First-principles data

formula & space group & system & theory & result & lab value \\
\hline
FePd₂Pt & Pmmm, #47 & - & DFT-PBEsol & volume per atom 14 Å^3/atom & - \\
Au₂PbS₃ & Cc, #9 & +0.5% [010] uniaxial strain & HSE06@PBE & theoretical E_gap 0.8 eV & - \\
zinc-blende GaP & - & - & GW (G0W0 from LDA) & theoretical E_gap 2.3 eV & band gap 2.3 eV (zincblende, 300 K) \\
WMo & Cmme, #67 & under biaxial strain of -1.6% in the (001) plane & EAM (force field) & volume per atom 15 Å^3/atom & - \\
CuCo₂S₄ & Fd3̄m, #227 & under biaxial strain of -0.8% in the (001) plane & DFT-PBEsol & theoretical E_gap 0.0 eV & unstrained CuCo2S4 (Fd-3m): band gap 0 eV (a metal, no gap) \\
VNbMo₂O₁₀ & P4mm, #99 & - & DFT-PBE & formation energy -2.2 eV per atom & - \\
Ti₃C₂Al & P6₃/mmc, #194 & - & DFT (r2SCAN) & density ρ 4.243 g cm⁻³; average nearest-neighbor distance ⟨d_NN⟩ 2.232 Å; unit-cell edge length a 3.072 Å; lattice parameter c 18.63 Å; ⟨d_NN⟩ (Al site, 12-fold coordination) 2.983 Å & density 4.2 g/cm³ (312 MAX phase), a = 3.079, c = 18.589 Å (polycrystal, Rietveld refinement) \\
Ge3Si2 & R3m & +1.5% biaxial strain in the (100) plane & SevenNet-l3i5 (machine-learned potential) & volume per atom 23 Å^3/atom & - \\
Bi₄O₄Cl₃Br & Amm2, #38 & under biaxial strain of +1.5% in the (001) plane & PBE+D3(BJ) & longest Cl–neighbour distance in the first coordination sphere 3.974 Å; lattice strain perpendicular to the (001) planes -2.238 % & - \\
Ba₂ZrSi₂O₈ & P4bm, #100 & - & DFT (LDA) & theoretical E_gap 4.2 eV & - \\
HgS & P6₃/mmc, #194 & - & DFT (LDA) & mean density of states in a window of roughly ±0.2 eV centred on E_F 0.178 states/eV per atom; average Fermi velocity 4.443 10⁵ m/s; energy relative to the P3221 phase 125.0 meV per atom & - \\
HfZr₃O₈ & Amm2, #38 & - & DFT (r2SCAN) & electron band mass 0.87 m_0 & - \\